Zr5Ti3Co2Ag6 in I4mm by PBEsol → volume 17.2 Å³/atom
AgCu2Al2 in P4/mbm, (1 0 0) facet, 10.7 Å slab by PBEsol+D3 (remark: doubtful: it includes the strain energy of another functional's geometry) → surface energy 1.80 J/m2
Mg2Y3Ag in P4/mmm by PBEsol → energy of formation -0.18 eV/atom
Tl2MnSnCl6 in R-3, (11-20) facet, 14.8 Å slab by r²SCAN (remark: not the ground state) → theoretical band gap 2.51 eV
double perovskite La2NiRuO6, Fe_Ni center, substitution level 1/4 by r2SCAN+rVV10 → substitution energy -0.79 eV
CoPt3 in R-3m, (11-20) facet, 5.4 Å slab by PBEsol → work function 5.28 eV
K2Mg3SiP4 in C2, Cu_Mg center (site 1 of 3), substitution level 1/9 by OFR2 (remark: doubtful: it includes the strain energy of another functional's geometry) → substitution energy 1.66 eV
TiNiSb in F-43m, (1 1 0) facet, 10.4 Å slab by r²SCAN → mean distance to the nearest neighbour 2.495 Å, distance between the film's outermost nuclei 8.733 Å, shortest distance between two atoms 2.373 Å
Ag2TeS in Cmc21, neutral H interstitial, 32-atom cell by PBEsol → density of states within about 0.4 eV of the Fermi level 0.179 states/eV per atom
HfNi2Si2 in I4/mmm, Zn_Si center, substitution level 1/10 by PBEsol → density of states within about 0.4 eV of the Fermi level 0.597 states/eV per atom
MgYPd, (001) thin film, slab thickness of about 13 Å, surface indexed in the ordered cell by AM05 → density of states within about 0.2 eV of the Fermi level 0.782 states/eV per atom
TiMo3S2Se6 in P3m1, Bi_Mo center (site 2 of 3), substitution level 1/12 by rVV10 → density of states within about 0.4 eV of the Fermi level 0.327 states/eV per atom
TiRh3 in Pm-3m by BEEF-vdW → density of states within about 0.4 eV of the Fermi level 0.950 states/eV per atom
Mg2HfPd9 in P4/mmm, In substituting for Mg, 1 in 4 by r²SCAN → lattice constant a 3.961 Å, lattice constant c 11.90 Å, mean distance from the doped site to its 12 nearest neighbours 2.819 Å, change in volume per atom 0.890 %
Zn7Al in Fm-3m, neutral Al vacancy, 32-atom cell by r²SCAN → mean outward shift of the defect site's first shell of neighbours -0.057 Å, largest shift of a host atom 0.057 Å
Ir3Co4 in P-1 by PBEsol → lowest optical phonon at the zone centre (negative if imaginary) 108.3 cm⁻¹
RaPo in Fm-3m by PBEsol → mean electronic relative permittivity 6.936, long-wavelength refractive index (mean over directions) 2.634, birefringence (extraordinary less ordinary index) 0.000
U2SO3Cl4 in R3m by LDA+U (remark: doubtful: the cell and its end members may not have kept one structure) → energy of mixing from UO2Cl2 and US2Cl2 in the R-3m structure 14.13 meV/atom
Pd2Sn in Pnma, Bi substituting for Sn, 1 in 8 by SevenNet-l3i5 (machine-learned potential) → substitution energy 0.87 eV
Ca2MgTeS2 in Immm by r2SCAN+D3(BJ) → volume 23.7 Å³/atom
IrPd5 in Amm2 by PET-OMat-S (machine-learned potential) → volume 15.2 Å³/atom
BiNbO4 in C2/c, (0 1 0) facet, 11.2 Å slab by r²SCAN → surface energy 0.88 J/m2
Zr3RhGa5 in P-62m, (10-10) facet, 22.9 Å slab by HSE06 → density of states within about 0.2 eV of the Fermi level 0.270 states/eV per atom
In6P5As in Pmm2, Al_In center (site 4 of 4), substitution level 1/12 by MS-PBEl (remark: doubtful: it includes the strain energy of another functional's geometry) → substitution energy -0.79 eV
Sr2CaYMg8Pt4 in Cm by r²SCAN → mean distance from Ca to its 13 nearest neighbours 3.394 Å, mean distance from Y to its 13 nearest neighbours 3.373 Å
VMo2CrN4 in P3m1, (11-20) surface, 4.2 Å film by MACE-MPA-0 (machine-learned potential) → surface energy 1.93 J/m2
Bi3SbS6, (110) thin film, ≈8-Å-thick layer with the outermost S substituted by Te, indices in the ordered crystal's lattice basis by LDA (VWN) → theoretical band gap 0.45 eV
MgO2 in Pa-3, Be_O center, 3.12% Be doping by HSE06 → lattice constant a 4.870 Å, mean distance from the doped site to its nearest neighbour 1.379 Å, change in volume per atom 2.257 %
RaMn2Bi2 in I4/mmm, neutral V_Ra center, simulation box of 25 atoms by LDA → density of states within about 0.4 eV of the Fermi level 0.543 states/eV per atom, net spin moment of the cell 0.000 μB, largest spin moment on one atom 3.490 μB
Sb2Se2Te in C2/m by LDA → volume 27.3 Å³/atom; vs expt.: Sb2Se2Te (R3m): volume = 28.79 Å³/atom (diffraction)
TaNb4Cu4Si4 in I4/m, neutral Cu vacancy, 26-atom cell, from the pure elements by r2SCAN+D3(BJ)-ATM → defect formation energy 1.38 eV
La2FePdO6 in R-3, neutral La vacancy, 30-atom cell by r²SCAN (remark: not the ground state) → density of states within about 0.4 eV of the Fermi level 0.053 states/eV per atom, spin polarisation near the Fermi level -6.58 %, net spin moment of the cell 15 μB, largest spin moment on one atom 3.866 μB